According to revPBE+D3, Rb2CuCl4 [Cmce] has a volume of 28.7 Å³/atom. Experiment gives it a volume of 28.70 Å³/atom (diffraction).

According to PET-OMATPES (a learned potential that was trained on r2SCAN), at its own relaxed structure and not DFT's, D022 VNi₃ has a volume of 10.9 Å³/atom. In experiments on it, the volume is 11.14 Å³/atom (diffraction).

At the optB86b-vdW level, cadmium telluride shows a TO(Γ) frequency of 137 cm⁻¹. In the lab, it shows a zone-centre TO phonon of 140 cm⁻¹ (cubic).

At the optB88-vdW level, α-manganese(II) sulfate (remark: in its own antiferromagnetic order) shows a total magnetic moment per atom of 0.00 Bohr magnetons per atom.

At the r2SCAN+rVV10 level, Li₃NiCoMnO₆ [No. 5] (remark: the highest polar mode's) shows a TO(Γ) frequency of 614 cm⁻¹.

According to vdW-DF-cx, cubic Laves phase LaPt₂ has a cell parameter a of 7.762 Å. Experimentally, it has a = 7.755 Å (diffraction).

According to optB86b-vdW, Fe2P-type Pt2Ge [P-62m] has a volume of 15.5 Å³/atom.

At the vdW-DF2 level, linnaeite (tricobalt tetrasulfide) shows a cell parameter a of 9.734 Å. Measurements on Co3S4 (Fd-3m) find a = 9.416 Å (spinel).